WC-type ZrTe, +2.4% biaxial strain in the (10-10) plane / PBEsol / volume: 23.9 Å³/atom; vs expt.: unstrained ZrTe (P-6m2): volume 23.68 Å³/atom (diffraction)
tetragonal Li3SbSe4 (I-42m, #121) / r2SCAN+SOC / volume: 25.3 Å³/atom
monoclinic MoF3 (C2/m, #12) / r2SCAN+rVV10 / volume: 11.5 Å³/atom; vs expt.: MoF3 (Pm-3m): volume 14.81 Å³/atom (diffraction)
monoclinic Mg3BeTe3S (Cm, #8) / PBEsol / volume: 27.3 Å³/atom
MnP-type NiSi (Pnma, #62), -3% uniaxial strain along [001] / r2SCAN+rVV10 / volume: 11.7 Å³/atom; vs expt.: unstrained NiSi (Pnma): volume 12.09 Å³/atom (diffraction)
Ga2O (P63mc) / MACE-MPA-0 (machine-learned potential) / volume: 17.7 Å³/atom
C15 V2Ta / r2SCAN+rVV10 / volume: 14.9 Å³/atom; vs expt.: volume 15.29 Å³/atom (diffraction)
tetragonal Cd2Ni3W (P4/mmm, #123) / r2SCAN / volume: 14.1 Å³/atom
tetragonal WCdBa2O6 (I4/m, #87), at 4 GPa / LDA / volume: 13.7 Å³/atom
rhombohedral ZnSrC2O6 (R-3, #148), +0.75% biaxial strain in the (10-10) plane / PBEsol / volume: 11.6 Å³/atom
K2CaCd2Te4 (C2/m) / SOGGA11 / volume: 39.8 Å³/atom
tetragonal Bi4Pb2ZnCd (I-4, #82) / HSE06 / volume: 37.9 Å³/atom